| Crystal | Symmetry | System | Theory | Remark | Result | experiment |
|---|---|---|---|---|---|---|
| LaCoO₃ | Imma | - | GGA-PBE | - | electronic density of states near the Fermi level (within about 0.2 eV) 0.801 states/eV per atom; spin polarisation in the vicinity of the Fermi level -72.21 %; maximum local spin moment 1.378 μB | - |
| InGaAsSb | Pmm2 | +1.5% biaxial strain in the (010) plane | SCAN | - | E_strain 4.222 meV per atom; half-trace of the in-plane stress tensor (compression negative) 1.682 GPa | - |
| Li8SiO6 | P63cm | - | rigid-ion Morse (force field) | - | V/N 9 Å³/atom | volume = 9.03 Å³/atom (diffraction) |
| NbMoV₂O₈ | Pmmm | +0.8% biaxial strain in the (001) plane | GGA-PBE | - | V/N 11 Å³/atom | - |
| SnSe | - | 2D form | r²SCAN | - | theoretical lowest direct bandgap 1.576 eV | - |
| HgSO₄ | F4̄3m | - | r²SCAN | without LO-TO splitting | highest Γ-point phonon frequency 1125 cm-1 | - |
| Pb₂HfRuO₆ | P4mm | at 10 GPa | RPBE | - | net spin moment 0.1 μ_B/atom | - |
| MoSSe | - | 2D form | r²SCAN | - | theoretical lowest direct bandgap 1.652 eV | - |
| Zn₂Sn₂S₃Se | Pm | - | GGA-PBEsol | - | average Zn-site bond length (6 nearest neighbors) 2.688 Å | - |
| Hf₂TiVN₄ | P4mm | -3.6% uniaxial strain along [100], other dimensions held | GGA-PBEsol | - | electronic density of states near the Fermi level (within about 0.2 eV) 0.474 states/eV per atom; E_strain 23.84 meV per atom; tension-positive uniaxial stress -20.76 GPa | - |
| anatase TiO₂ | I4₁/amd | -2% uniaxial strain along [110] | GFN1-xTB (tight binding) | - | E_strain 2.501 meV per atom; tension-positive uniaxial stress -3.909 GPa | - |
| CoFe | Pmm2 | - | rSCAN | - | V/N 11 Å³/atom | CoFe (Pm-3m): volume = 11.66 Å³/atom (diffraction) |